First-principles data

Q: What does rSCAN give for hexagonal diamond silicon (+0.5% uniaxial strain along [0001])?
A: The calculated E<sub>gap</sub> is 0.58 eV.
As measured, unstrained Si (4H, P63/mmc) has an optical gap of 1.2 eV (single crystal).

Task: estimate the SCAN+rVV10 result for SrMg2AuAg in Fmm2.
Answer: V/N 23.4 Å³ per atom

Q: What does PET-OMat-S (machine-learned potential) give for SrRuO<sub>3</sub> (SRO) in No. 140 (-1% biaxial strain in the (110) plane)?
A: The V/N is 12.3 Å³ per atom.
In the lab, unstrained SrRuO3 (Pnma) shows a volume of 12.08 Å³/atom (diffraction).

Task: estimate the DFT-r2SCAN result for Mg<sub>2</sub>Si<sub>2</sub>PSb<sub>3</sub> in No. 5.
Answer: density ρ 3.779 g/cm³, average distance from each atom to its closest neighbor 2.463 Å, lattice constant a 12.80 Å, unit-cell parameter b 6.276 Å, cell parameter along the c axis 6.164 Å and β angle of the conventional unit cell 117.2 degrees

Task: estimate the evGW0@r²SCAN result for BiRbS<sub>2</sub> in No. 160.
Answer: calculated lowest direct band-gap energy E<sub>dir</sub> 2.674 eV

Q: What does DFT-PBEsol give for Cd<sub>4</sub>BeSSe<sub>4</sub> in No. 44?
A: The min. optical phonon freq. at Γ (imag. as negative) is 31.98 cm^-1.

Q: What does PBEsol+DMFT give for B2 GaCo in No. 221 (at 3 GPa)?
A: The maximum PM-phase persistent d-shell moment is 0.210 Bohr magnetons, the largest instantaneous d-shell moment m<sub>inst</sub> is 1.365 Bohr magnetons and the quasiparticle mass enhancement is 1.480.

Task: estimate the AM05 result for SrMnGe in P4/nmm.
Answer: net magnetic moment μ 0.72 μ_B/atom